Ba2SrY3Ag3Ga3 (Imm2) by DFT-r2SCAN => density of states N(E) averaged over approximately E<sub>F</sub> ± 0.4 eV 0.647 states/eV per atom
monoclinic PS<sub>2</sub> (C2/m, monoclinic), keeping the AsS<sub>2</sub> lattice by HSE06+D3 => ⟨d<sub>NN</sub>⟩ 2.067 angstrom, average P-site bond length (first coordination sphere) 2.073 angstrom
LiAgPb2Te2F2 (P-4m2) by DFT-PBEsol => cell volume per atom 22 Å³ per atom
tetragonal Mn<sub>6</sub>CoAl (P4/mmm, tetragonal) by DFT (LDA) (remark: doubtful) => magnetic moment 0.5 Bohr magnetons per atom
trigonal Zr<sub>2</sub>TiSn<sub>2</sub>Se<sub>10</sub> (P3m1, trigonal) by revTPSS (remark: doubtful: it includes the strain energy of another functional's geometry) => ΔH<sub>f</sub> -1.0 eV per atom
Pb2Zr3O8 (C2/m), +1% biaxial strain in the (010) plane by DFT-PBEsol => calculated lowest direct bandgap 3.235 eV
UCuGa (P-62m) by DFT-r2SCAN => density of states N(E) averaged over approximately E<sub>F</sub> ± 0.2 eV 0.903 states/eV per atom, spin polarization around the Fermi energy 59.11 %, maximum local spin moment 2.333 Bohr magnetons
tetragonal SnSi<sub>5</sub>N<sub>8</sub> (I-4, tetragonal), keeping the GeSi<sub>5</sub>N<sub>8</sub> lattice by DFT-HSE06 => calculated lowest direct bandgap 5.428 eV
trigonal Ca<sub>2</sub>PbI<sub>6</sub> (P-31m, trigonal) by HSE06+D3 => C33 10.16 GPa, C44 2.82 GPa, isotropic Poisson ratio (VRH) 0.267
tetragonal Pd<sub>5</sub>GeP (P4/mmm, tetragonal) by DFT-r2SCAN => calculated band-gap energy 0.0 eV
ScO2 (C2/m), +2.4% biaxial strain in the (001) plane, other dimensions held by HSE12 => calculated band-gap energy 5.7 eV
rhombohedral Ru<sub>3</sub>Ni<sub>2</sub>Si<sub>5</sub> (R-3m, rhombohedral) by PET-OMat-S (machine-learned potential) => ΔH<sub>f</sub> -0.4 eV per atom
wurtz-stannite AgCd<sub>2</sub>GaS<sub>4</sub> by DFT-PBEsol => cell volume per atom 23 Å³ per atom; vs measured: volume 23.30 Å³/atom (293 K, diffraction)
tetragonal Y<sub>2</sub>NiAl<sub>4</sub>Ge<sub>2</sub> (I4/mmm, tetragonal), (110)-plane biaxial strain: -3.6% by DFT-r2SCAN => calculated band-gap energy 0.0 eV
Lu2Ni8ZnAu (P-4m2), on the lattice of Sc2Ni8ZnAu by DFT-r2SCAN => ⟨d<sub>NN</sub>⟩ 2.491 angstrom, average nearest-neighbor distance at the 16-coordinate Lu site 2.822 angstrom
monoclinic Co<sub>3</sub>FeNi<sub>4</sub> (Cm, monoclinic) by PET-OMat-S (machine-learned potential) => polycrystalline shear modulus in the Voigt-Reuss-Hill approximation 90.65 GPa, polycrystalline Young's modulus (Hill) 231.6 GPa, isotropic Poisson ratio (VRH) 0.277, speed of sound (longitudinal, polycrystalline) 5.751 km/s, transverse sound velocity v<sub>t</sub> of the polycrystalline aggregate 3.192 km/s, Debye temperature from elastic constants 477.3 K